Calculated properties

At the PBE level, V_Hf⁰ in Hf1 O8 Zr3 [#115] (calculated in a cell of 48 atoms) shows a total magnetization of the cell of 4.001 Bohr magnetons and a max. atomic spin moment m_s of 0.556 Bohr magnetons.

At the HSE06@PBE level, La2 O3 [#12] (-2.4% biaxial strain in the (10-10) plane) shows a computed widest band gap in the vicinity of the Fermi level of 5.368 eV and a computed HOMO-LUMO gap of 5.368 eV. In experiments on unstrained La2 O3 (P-3m1), the band gap is 5.5 eV (optical edge).

According to PET-OMAD-S (machine-learned potential), V substituting for Ti (8-fold site) in Ti5Si3C [P63/mcm] (1 in 20) has a substitution energy E_sub of 0.11 eV.

According to LAK, a (001)-oriented Al4 Ge1 O8 surface [#12] (thickness t = 15.1 Å) has an ionization potential (IP) of 6.91 eV.

According to PBE, Va_V⁰ in N4 Nb2 Ti1 V1 [#164] (vs. pure elements, 32 atoms/cell) (remark: doubtful: it includes the strain energy of another functional's geometry) has a formation energy E_f of 2.44 eV.

At the PBE level, a neutral Mo-on-Cu antisite (6-fold site) in Cu2SnMoS6 [R3] (30-atom cell) shows a mean outward NN displacement Δr around the defect of -0.073 Å and a maximum atomic displacement in the host lattice of 0.242 Å.

At the HSE06@PBE level, a 2D slab of P1 Si1 shows an ionization potential (IP) of 6.14 eV.

According to SCAN, Al1 Ga3 P4 [#215] has a volume of 20.5 Å3/atom.

According to PBE, C1 Nb1 Ta1 [#156] has an electronic density of states near the Fermi level (within about 0.4 eV) of 0.365 states/eV per atom.

At the HSE06@PBE level, the (100) surface of MgSiO3 [C2/m] (15.6 Å film) shows a CBM depth below vacuum of 3.02 eV.

At the PBEsol+D3(BJ) level, a sheet of CdZnCl4 [C2/m] (1 layer) shows a cleaving energy of 0.39 J m⁻².

At the PBE level, the (101) surface of RuNiSi4 [P4/mmm] (9.6 Å film) shows an electronic density of states near the Fermi level (within about 0.2 eV) of 0.541 states/eV per atom.

At the r2SCAN+D3(BJ) level, a 2D slab of Bi3 Sb1 Se1 Te5 [#8] (1L) shows a computed bandgap energy of 1.18 eV.

At the PBEsol level, Ag1 Al1 F5 K1 [#47] shows a conduction-band effective mass of 0.65 m_0.

At the LDA level, Br8 Hf1 Zr1 [#3] (remark: doubtful: it includes the strain energy of another functional's geometry) shows an enthalpy of formation of -1.73 eV/atom.

At the rigid-ion Morse (force field) level, a (10-10)-oriented Mg1 O6 Zn5 surface [#157] (thickness t = 14.6 Å) shows a surface energy per unit area of 1.28 J m⁻².